{"compound": "Ge2SSe", "space_group": "Pmn21", "system": "I substituting for S, 1 in 8", "method": "rVV10", "theoretical largest energy gap near the Fermi level [eV]": 0.842, "theoretical gap between the highest occupied and lowest unoccupied levels [eV]": 0.000, "experimental value": "undoped Ge2SSe (alloy, Pnma): band gap = 1.38 eV (polarised absorption and photoreflectance)"}
{"compound": "In4AlGaAs6", "space_group": "Cm", "method": "r2SCAN", "highest zone-center phonon frequency of the computed cell [1/cm]": 345.6}
{"compound": "HfFe6Ge6", "space_group": "P6/mmm", "method": "SevenNet-0 (machine-learned potential)", "remark": "not the ground state", "mean atomic volume [Å³ per atom]": 13.8, "experimental value": "volume = 13.47 Å³/atom (diffraction)"}
{"compound": "TiTaRe2", "space_group": "Fm-3m", "method": "r2SCAN", "density of states within about 0.4 eV of the Fermi energy [states/eV per atom]": 0.511}